* Fe3Th7 [P6_3mc]: r2SCAN shear modulus 18 GPa, elastic modulus (E) 48 GPa
* CoMnO4H [P2_1], pH: 13: a Pourbaix diagram (r2SCAN+U, with tabulated energies of ions and oxides) aqueous decomposition free energy ΔG_pbx at 1.23 V and pH 13 0.03 eV/atom, fraction of non-O, non-H atoms dissolved or released as gas at pH 13 and 1.23 V 0.0 %, V(O-containing solid products)/V(parent) at pH 13, E = 1.23 V 0.9
* RuCa3LiO6 [R-3c]: r2SCAN with spin-orbit coupling in second variation μ_orb of the most magnetic atom (r2SCAN) -0.017 μB
* IrBiSe [P2_1/c]: r2SCAN formation energy per atom 0.0 eV/atom